Computed values

- AuInI4 (P-3m1): PBE+D3(BJ) ΔEf -0.5 eV/atom
- niobium (No. 225): SevenNet-0 (machine-learned potential) (remark: doubtful: the cell is unstable against strain in DFT) C11 159.5 GPa, C12 172.3 GPa, C44 -11.72 GPa
- B1 H2 O3 Rb1 Zn2 (No. 155): AM05 calculated smallest valence-to-conduction band gap at the same k-point 4.479 eV
- Ag3 Cu2 Ni1 Sn2 (No. 38), -2.25% (010) biaxial strain: GGA-PBEsol calculated Eg 0.0 eV
- Ag3 Cu3 Sn2 (No. 25): PET-MAD-S 1.6 (machine-learned potential) bulk modulus K 96 GPa
- ordered Sn₀.₃₁₂₅Ge₀.₆₈₇₅ (No. 156), pressure: 3 GPa: GGA-PBEsol calculated Eg 0.0 eV
- 15R-zinc sulfide (No. 160), R3m configuration 2 prior to optimization: r²SCAN+rVV10 calculated smallest valence-to-conduction band gap at the same k-point 2.693 eV [experiment: ZnS (F-43m): band gap = 3.7 eV (295 K, optical transmission)]
- defect chalcopyrite cadmium gallium telluride: GGA-PBEsol calculated Eg 1.1 eV